We ran SG4 on trigonal Pd₂AuCuSn₄ (#164) and found that its average volume per atom is 19.9 A^3/atom.
We ran PBEsol+D3(BJ) on gray As (R-3m) (at 2 GPa) and found that its theoretical energy band gap is 0.00 eV. Experimentally, As (Cmce) at ambient pressure has a band gap of 0.29 eV (quoted from a scanning tunnelling study).
We ran PBEsol on monoclinic ScSbRu₂O₆ (#12) and found that its density of electronic states g(E) within roughly 0.2 eV on either side of the Fermi level is 0.551 states/eV per atom.
We ran LDA on monoclinic Rb₂Pb₃Te₅ (#12) (remark: doubtful: it includes the strain energy of another functional's geometry) and found that its formation enthalpy is -0.44 eV per atom.
When double perovskite Ba₂MnMoO₆ is calculated with PBEsol (remark: doubtful), the longitudinal wave velocity of the polycrystalline aggregate is 5.285 km s⁻¹, the transverse sound velocity v_t of the polycrystalline aggregate is 2.967 km s⁻¹ and the Debye temperature (elastic) is 420.8 K.
We ran r2SCAN+rVV10 on Pd6AuAl2 (Fmmm) and found that its density of electronic states g(E) within roughly 0.2 eV on either side of the Fermi level is 0.361 states/eV per atom.
When tetragonal FeCoGa (#107) is calculated with LDA (VWN), the magnetic moment per atom is 1.09 Bohr magnetons per atom.
When hexagonal titanium(II) telluride (#187) is calculated with PBEsol+SOC, the theoretical energy band gap is 0.00 eV.
When SrMnNiAs2 (I-4m2) is calculated with r2SCAN, the formation enthalpy is -0.79 eV per atom.
We ran HSE06+D3 on triclinic C₉H₇P₃ (#2) and found that its a-axis length is 4.211 angstrom, its unit cell dimension b is 9.394 angstrom, its c-axis lattice parameter is 13.78 angstrom, its density is 1.298 g cm⁻³, its mean nearest-neighbor separation is 1.234 angstrom and its shortest P–X distance (X in the first shell) is 1.540 angstrom.
When cubic WRuCo₄ (#216) is calculated with rMS-RPBEl, the density of electronic states g(E) within roughly 0.2 eV on either side of the Fermi level is 1.099 states/eV per atom, the spin polarization around the Fermi energy is -46.46 % and the largest single-site spin moment (m_max) is 1.690 Bohr magnetons.
When Ga5NPAs3 (P1) (P1 order with 40% unlike pairs) is calculated with HSE06, the formation enthalpy is -0.36 eV per atom.
We ran HSE06 on tetragonal zinc orthosilicate (#122) and found that its theoretical lowest direct bandgap is 4.735 eV. Experiment gives Zn2SiO4 (willemite, R-3) a band gap of 5.4 eV.
When trigonal KNiO₆I (#149) (+1.2% uniaxial strain along [0001]) is calculated with vdW-DF-C09, the hole eff. mass (directional harmonic avg.) is 4.088 m_0, the strain-induced change in total energy is 0.305 meV atom⁻¹ and the uniaxial stress (tension positive) is 0.554 GPa.
When orthorhombic Sn₂BiSbSe₅ (#36) is calculated with r2SCAN, the a-axis length is 4.112 angstrom, the unit cell dimension b is 18.07 angstrom, the c-axis lattice parameter is 14.74 angstrom, the density is 5.839 g cm⁻³ and the mean nearest-neighbor separation is 2.800 angstrom.
When rhombohedral Zr₂Nb₃Cr (#166) is calculated with OFR2, the density of electronic states g(E) within roughly 0.2 eV on either side of the Fermi level is 1.576 states/eV per atom.